Simulation summary

cubic Ba2SrTeO6 (Fm-3m) by DFT-r2SCAN => V/N 15.9 A^3/atom
tetragonal Rb24PbCd7I40 (I-4m2) by HSEsol => V/N 43.9 A^3/atom
tetragonal ZnP2 by r2SCAN+rVV10 => V/N 19.4 A^3/atom [measured: volume = 19.82 Å³/atom (diffraction)]
orthorhombic NaAlSeS (I212121) by DFT-r2SCAN => V/N 24.1 A^3/atom
cubic ScAg2Al (Fm-3m) by DFT-r2SCAN => V/N 17.6 A^3/atom [measured: volume = 17.68 Å³/atom (diffraction)]
monoclinic Sr3In2(PO4)4 (P21/c) by DFT-HSE06 => V/N 13.8 A^3/atom
Ga4TeSe3 (Cm) by DFT-r2SCAN => V/N 27.4 A^3/atom
tetragonal Ca15Cu16FeO32 (I4/mmm) by r2SCAN+U => V/N 11.6 A^3/atom
triclinic PbZnC8O8N12H20Cl4 (P-1) by HSE06+D3 => V/N 10.8 A^3/atom
orthorhombic ZnGa3ON3 (Pmn21) by DFT-r2SCAN => V/N 11.5 A^3/atom
Hf15NbO32 (P1) by DFT-r2SCAN => V/N 9.9 A^3/atom
monoclinic Bi7RhSb24Se48 (Cm) by r2SCAN+rVV10 => V/N 28.3 A^3/atom
monoclinic V2Mo2C3 (C2/m) by DFT-PBEsol => V/N 10.4 A^3/atom
monoclinic KCuPdSe5 (P21/m) by r2SCAN+rVV10 => V/N 24.1 A^3/atom
orthorhombic Zr3N2 (Immm) by r2SCAN+rVV10 => V/N 14.6 A^3/atom
WC-type NbN by DFT-r2SCAN => V/N 10.9 A^3/atom [measured: volume = 10.44 Å³/atom (diffraction)]
orthorhombic ordered ZnTe0.75Se0.25 (Pmm2) by r2SCAN+rVV10 => V/N 26.6 A^3/atom
rhombohedral PtICl (R-3m) by r2SCAN+rVV10 => V/N 28.5 A^3/atom
tetragonal LaCuSb2 (P4/nmm) by r2SCAN+rVV10 => V/N 24.7 A^3/atom
triclinic ordered Bi2Zr0.125Ti1.875O7 (P-1) by DFT-r2SCAN => V/N 12.9 A^3/atom
M'-DyTaO4 by DFT-r2SCAN => V/N 12.2 A^3/atom [measured: volume = 12.36 Å³/atom (diffraction)]
monoclinic Na2ZnPtO4 (P2/m) by DFT-HSE06 => V/N 11.0 A^3/atom
Ca8Mn15CoSb16 (Cm) by r2SCAN+rVV10 => V/N 25.7 A^3/atom
orthorhombic CrSCl (Pmmn) by r2SCAN+rVV10 => V/N 19.9 A^3/atom